DFT results

compound & space group & case & theory & volume [Å³ per atom] & experimental value \\
\hline
YZrAsS5 & Pna21 & - & r2SCAN+rVV10 & 20.2 & - \\
BOTi$_3$ & Cmcm, no. 63 & - & DFT (r2SCAN) & 11.5 & - \\
AcAs$_5$W$_2$ & P$\bar{1}$, no. 2 & without spin polarization & r2SCAN+rVV10 & 21.8 & - \\
AsGaO$_6$Zn$_2$ & Cmcm, no. 63 & - & r2SCAN+rVV10 & 10.8 & - \\
Ac$_2$Ni$_3$O$_9$ & I23, no. 197 & - & hybrid DFT (HSE06) & 12.4 & - \\
CoHfS3 & R-3m & - & r2SCAN+rVV10 & 20.4 & - \\
Mn$_3$NRh antiperovskite & - & - & DFT (r2SCAN) & 12.1 & volume 12.19 Å³/atom (diffraction) \\
AlHf$_2$O$_3$ & P$\bar{1}$, no. 2 & - & DFT (r2SCAN) & 13.1 & - \\
AgAs$_2$Mn$_5$ & P4/nmm, no. 129 & - & r2SCAN+rVV10 & 15.7 & - \\
Ag$_3$B$_2$ & P$\bar{1}$, no. 2 & - & DFT (r2SCAN) & 13.3 & - \\
CuPt$_4$Sb$_3$ & Cmcm, no. 63 & - & r2SCAN+rVV10 & 19.2 & - \\
Ba$_3$O$_5$Zr & C2/m, no. 12 & - & DFT (r2SCAN) & 18.0 & - \\
Br$_3$Cl$_4$Sb & C2/m, no. 12 & - & optB86b-vdW & 30.5 & - \\
Fe(AsF6)2F & Pnma & - & r2SCAN+U+rVV10 & 13.3 & - \\
Ba$_2$IrMgO$_6$ & P$\bar{3}$m1, no. 164 & - & DFT (r2SCAN) & 13.5 & - \\
OsTe$_4$Tm$_5$ & I4/m, no. 87 & - & r2SCAN+rVV10 & 27.8 & - \\
CrP$_4$Zn$_3$ & R$\bar{3}$m, no. 166 & - & r2SCAN+rVV10 & 17.9 & - \\
cupric oxide (CuO) & P4/mbm, no. 127 & - & DFT (r2SCAN) & 10.2 & CuO (C2/c): volume 10.13 Å³/atom (diffraction) \\
CrGa & R$\bar{3}$m, no. 166 & - & DFT-PBEsol & 13.4 & volume 13.78 Å³/atom (diffraction) \\
CuHf$_2$O$_5$ & Pnma, no. 62 & - & DFT (r2SCAN) & 12.4 & - \\
Ag$_2$LiO$_4$V & Cc, no. 9 & - & DFT (r2SCAN) & 13.5 & - \\
Mo$_9$Si & P4/m, no. 83 & without spin polarization & DFT (r2SCAN) & 15.3 & - \\
La(ClO2)(SO4) & P-1 & no spin & r2SCAN+rVV10 & 14.1 & - \\
HfMoMn4Al2 & P4/mmm & - & DFT (r2SCAN) & 15.1 & - \\